Calculated properties

- ordered Cd$_{0.5}$Zn$_{0.5}$Se (R3m, No. 160), +1% equibiaxial strain in (0001): PET-OMAD-S+D3(BJ) (machine-learned potential) mean atomic volume 25 Å3/atom
- ScGa3O6 (Cm): MACE-MPA-0 (machine-learned potential) mean atomic volume 11 Å3/atom
- Ag (Im-3m, No. 229): PBEsol mean atomic volume 17 Å3/atom [experiment: Ag (Fm-3m): volume 16.87 Å³/atom (diffraction)]
- Zn$_{2}$CdS$_{3}$ (P3m1, No. 156): PET-OMat-S (machine-learned potential) mean atomic volume 22 Å3/atom